{"formula": "YC2", "sg": "C2/c", "xc": "HSE12s", "theoretical band gap [eV]": 0.00, "lab value": "YC2 (I4/mmm): band gap = 0 eV (a metal, no gap)"}
{"formula": "HfRh4In2Si", "sg": "P4/mmm", "case": "+1% biaxial strain in the (001) plane", "xc": "HSEsol", "theoretical band gap [eV]": 0.00}
{"formula": "C8H18N2O4", "sg": "C2/m, monoclinic", "case": "P = 4 GPa", "xc": "G0W0+BSE", "binding energy of the first direct exciton [eV]": 2.856, "refractive index at λ = 589 nm from the Bethe–Salpeter equation": 1.681}
{"formula": "LaPd4Zn", "sg": "Cmmm, orthorhombic", "xc": "SCAN", "remark": "doubtful: it includes the strain energy of another functional's geometry", "enthalpy of formation [eV/atom]": -0.76}
{"formula": "Ag2As2BaCa", "sg": "P-3m1, trigonal", "case": "uniaxial [11-20] strain of +1.5%", "xc": "evGW0@r2SCAN", "theoretical band gap [eV]": 0.26}
{"formula": "HfO2", "sg": "P42/nmc", "case": "+3% shear strain between [001] and [110]", "xc": "HSE06", "theoretical smallest direct gap [eV]": 6.476, "energy difference ΔE with respect to the unstrained lattice [meV per atom]": 0.707, "shear stress component [GPa]": 0.701, "lab value": "unstrained HfO2 (phase not stated): smallest direct gap = 5.9 eV"}
{"formula": "O6SbY3", "sg": "R-3, rhombohedral", "xc": "r2SCAN", "remark": "doubtful", "directional harmonic mean hole mass ⟨1/m_h*⟩⁻¹ [m₀]": 2.148}
{"formula": "Fe5Ni6Sn", "sg": "C2/m", "xc": "r2SCAN", "DOS within ~0.4 eV of E_F [states/eV per atom]": 0.623, "spin polarization near E_F [%]": -52.00, "largest local spin magnetic moment μ_spin [Bohr magnetons]": 3.004}